AlInSb2 (space group P-4m2) by DFT-PBEsol -> volume 31.8 Å³/atom
Ni4FeNd (space group P-6m2) by SevenNet-l3i5 (machine-learned potential) -> volume 14.3 Å³/atom
Mn2CoLiO6 (space group C2/m) by PBE+U -> volume 10.4 Å³/atom
GaAl3O6 (space group R3), (0001) plane strained biaxially by -1% by PET-OMat-S (machine-learned potential) -> volume 8.9 Å³/atom
Mg6CuSn (space group Amm2) by DFT-PBE -> volume 21.3 Å³/atom
CrMoO5S (space group Pm), (001) plane strained biaxially by -1.5% by r2SCAN+rVV10 -> volume 16.4 Å³/atom
B1 silicon carbide by PET-MAD-S 1.6 (machine-learned potential) -> volume 8.2 Å³/atom; vs lab value: SiC (27-layer polytype, R3m): volume 10.34 Å³/atom (diffraction)
Hf2InKSe6 (space group Amm2) by DFT-PBEsol -> volume 28.0 Å³/atom
molybdenum phosphide (space group P-6m2), (10-10) plane strained biaxially by -2% by PET-OMAD-S (machine-learned potential) -> volume 13.8 Å³/atom; vs lab value: unstrained MoP (P-6m2): volume 14.35 Å³/atom (diffraction)
β-quartz GeO2 (space group P6222), at 6 GPa by DFT-PBE -> volume 16.0 Å³/atom; vs lab value: GeO2 (P42/mnm) at ambient pressure: volume 9.26 Å³/atom (diffraction)
Zn2MgTe3 (space group Pmm2) by DFT-r2SCAN -> volume 30.3 Å³/atom
Au10LaBa (space group Pmmm) by PET-MAD-S 1.6 (machine-learned potential) -> volume 21.9 Å³/atom